Within rVV10, SnPbGe2Se4 (Pm) is found to have a volume per atom of 27.3 Å^3/atom.
Within r2SCAN, BeGa2Ti3 (P-3m1) is found to have a volume per atom of 14.7 Å^3/atom.
Within SevenNet-l3i5 (machine-learned potential), ZnSiPAs (R3m) is found to have a volume per atom of 21.3 Å^3/atom.
Experimentally, Sr2CuO3 (Immm) has a volume of 14.54 Å³/atom (diffraction). Sr2CuO3 (Immm) was studied in PBEsol, where its volume per atom equals 14.3 Å^3/atom.
TiSiO4 (I4_1md) was studied in PBE, where its volume per atom equals 9.3 Å^3/atom.
Pb4Sn2Sb2O13 (Imm2) was studied in SevenNet-l3i5 (machine-learned potential), where its volume per atom equals 14.8 Å^3/atom.
Within PBE, In4AlGaN6 (Cm) is found to have a volume per atom of 14.3 Å^3/atom.
RuPt (Pmn21) was studied in PBEsol, where its volume per atom equals 14.2 Å^3/atom.
In experiments on BaCl2 (Pnma), the volume is 29.24 Å³/atom (diffraction). Within r2SCAN, orthorhombic BaCl2 (Pnma) is found to have a volume per atom of 29.5 Å^3/atom.
Within PBEsol, ordered AlAs0.6Sb0.4 (Cm) is found to have a volume per atom of 25.2 Å^3/atom.
Within r2SCAN, NaLi4ReO6 (C2) is found to have a volume per atom of 9.3 Å^3/atom.
NiAuAg6In4 (Cm) was studied in PET-OMat-S (machine-learned potential), where its volume per atom equals 18.8 Å^3/atom.
Within r2SCAN+D3(BJ), AlB3N2P2 (P2_1/m) is found to have a volume per atom of 13.2 Å^3/atom.
Lu4S5O (C2) was studied in r2SCAN, where its volume per atom equals 21.6 Å^3/atom.
Se2S (P1) was studied in MACE-MPA-0+D3(BJ) (machine-learned potential) (remark: doubtful: it relaxed to a cell whose proportions differ from the given one's by over 8%), where its volume per atom equals 27.8 Å^3/atom.
Fe2CoPt2MnNi2 (C2/m) was studied in MACE-MPA-0 (machine-learned potential), where its volume per atom equals 13.0 Å^3/atom.
Within GFN1-xTB (tight binding), Al6As5P (P31m) is found to have a volume per atom of 21.6 Å^3/atom.
ordered Sn0.25Ge0.5Si0.25O2 (P2) was studied in SevenNet-l3i5 (machine-learned potential), where its volume per atom equals 9.8 Å^3/atom.
In experiments on ZnGeN2 (Pna21), the volume is 11.40 Å³/atom (diffraction). orthorhombic ZnGeN2 (Pna21) was studied in LDA, where its volume per atom equals 11.0 Å^3/atom.
When ThIr3B2 (P6/mmm) is measured, the volume is 13.84 Å³/atom (diffraction). Within PET-MAD-S 1.6 (machine-learned potential), ThIr3B2 (P6/mmm) is found to have a volume per atom of 13.9 Å^3/atom.
Measurements on TiAg (P4/mmm) find a volume of 17.17 Å³/atom (diffraction). TiAg (P4/nmm) was studied in EAM (force field), where its volume per atom equals 17.7 Å^3/atom.
LaAc (P4/mmm) was studied in PET-OMat-S (machine-learned potential), where its volume per atom equals 40.9 Å^3/atom.
Cd2HgSTe2 (Imm2) was studied in Stillinger-Weber (force field), where its volume per atom equals 30.7 Å^3/atom.
Within WC, Co3Ge2Se2 (R-3m) is found to have a volume per atom of 14.7 Å^3/atom.
Measurements on BaTiO3 (P4mm) find a volume of 12.85 Å³/atom (diffraction). tetragonal BaTiO3 (P4mm) was studied in SevenNet-0+D3(BJ) (machine-learned potential), where its volume per atom equals 13.1 Å^3/atom.
YGa2AlN4 (P3m1) was studied in PET-MAD-S 1.6 (machine-learned potential), where its volume per atom equals 12.7 Å^3/atom.
Within LDA, ordered In0.5Ga0.5Se0.5Te0.5 (R3m) is found to have a volume per atom of 28.7 Å^3/atom.
ordered Mg0.5Cd0.5S0.5Te0.5 (P3m1) was studied in PBE, where its volume per atom equals 29.8 Å^3/atom.
Within MACE-MPA-0 (machine-learned potential), WFeGa2Ge2 (P-4m2) is found to have a volume per atom of 15.6 Å^3/atom.
In3PAsSb (Imm2) was studied in PET-MAD-S 1.6 (machine-learned potential), where its volume per atom equals 29.5 Å^3/atom.
RuCoSi2 (P4/mmm) was studied in MACE-MPA-0 (machine-learned potential), where its volume per atom equals 11.6 Å^3/atom.
CdInAlS4 (R3m) was studied in PET-MAD-S 1.6+D3(BJ) (machine-learned potential), where its volume per atom equals 22.8 Å^3/atom.